rhombohedral ScBi2FeO6 (R3, No. 146), uniaxial [0001] strain of +1.5% by PBEsol (remark: not the ground state) => maximum site-projected spin moment 3.681 μ_B, strain energy 1.061 meV atom⁻¹, uniaxial tensile stress (negative in compression) 1.715 GPa
monoclinic Nb2O5 (P2/m, No. 10), -3% strain along the [010] axis, no transverse cell relaxation by PBEsol => reciprocal of the direction-averaged inverse hole effective mass 1.741 mₑ, strain energy 19.61 meV atom⁻¹, uniaxial tensile stress (negative in compression) -14.38 GPa
theta-CuGa2 (P4/mmm), +1.5% biaxial strain in the (001) plane by LDA (remark: doubtful) => strain energy 2.248 meV atom⁻¹
rhombohedral Sc2Y2AlN5 (R3m, No. 160), (0001) in-plane biaxial strain of +2.25%, no out-of-plane cell relaxation by PET-OMAD-S (machine-learned potential) => strain energy 16.61 meV atom⁻¹, average of the two in-plane principal stresses (tension taken as positive) 9.557 GPa
trigonal LaScO3 (P3m1, No. 156), P = 8 GPa by HSE06 => theoretical lowest direct bandgap 5.474 eV [measured: LaScO3 (Pnma) at ambient pressure: band gap = 6.0 eV (onset of optical conductivity)]
Zr3TiN2 (Amm2) by WC => electronic density of states near the Fermi level (within about 0.4 eV) 0.536 states/eV per atom
orthorhombic InAlAsSb (Pmm2, No. 25), (001) in-plane biaxial strain of +1%, no out-of-plane cell relaxation by HSE06 => theoretical band-gap energy 0.51 eV
SrCaNb2O6 (P4/mmm) by PBEsol => ΔH_f -2.89 eV per atom
TiVSi4 (Amm2), +3.6% biaxial strain in the (001) plane, other dimensions held by LDA (VWN) => theoretical band-gap energy 0.00 eV
quartz (SiO2) (P3_221, No. 154), -2% (0001) biaxial strain by Vashishta (force field) => strain energy 2.440 meV atom⁻¹, average of the two in-plane principal stresses (tension taken as positive) -1.594 GPa
rhombohedral In4AlN5 (R3m, No. 160) by SevenNet-l3i5 (machine-learned potential) => average volume per atom 15.0 Å^3/atom
Ti2GaSeS2 (C2), -1.2% uniaxial strain along [010] by PBE => average volume per atom 17.4 Å^3/atom
SnTiS4 (P2/m), on the lattice of SnGeS4 by PBE+D3(BJ) => average nearest-neighbour interatomic distance 2.468 Å, ⟨d⟩ from the Ti site to its 6 NNs 2.452 Å
thortveitite (Sc2Si2O7) (C2/m), -1% biaxial strain in the (001) plane by PBEsol => longest Si bond length in the first coordination shell 1.642 Å, strain component in the direction normal to (001) 1.025 %
orthorhombic Al3P2As (Imm2, No. 44) by PBE => min. optical phonon freq. at Γ (imag. as negative) 113.1 cm^-1
cubic TaRu2 (Fd-3m, No. 227) by PET-MAD-S 1.6 (machine-learned potential) => average volume per atom 15.3 Å^3/atom